Calculated properties

crystal  symmetry  system  method  remark  result  expt.
MnRuPd2  Pmmm  -  DFT-PBE  not the ground state  density of states within about 0.2 eV of the Fermi level 1.117 states/eV per atom; mean Fermi velocity 2.604 10⁵ m/s; spin polarisation near the Fermi level 3.61 %; largest spin moment on one atom 3.685 μB  -
TaNb2CN2  C2  +3.6% biaxial strain in the (100) plane  SCAN  doubtful: the k-mesh, or the interpolation on it, may be too coarse  density of states within about 0.2 eV of the Fermi level 0.432 states/eV per atom  -
Co2Si  P63/mmc  -  DFT-PBEsol  doubtful: it includes the strain energy of another functional's geometry  formation energy -0.47 eV per atom  Co2Si (Pnma): formation enthalpy -123 kJ/mol (give or take 0.021, at 298 K, by Knudsen effusion mass spectrometry)
zinc-blende ZnO  -  +3% biaxial (111) strain at constant perpendicular cell length  LDA (VWN)  -  hole mass (harmonic mean over directions) 0.340 m_e  unstrained ZnO (wurtzite, P63mc): hole mass 0.59 m_e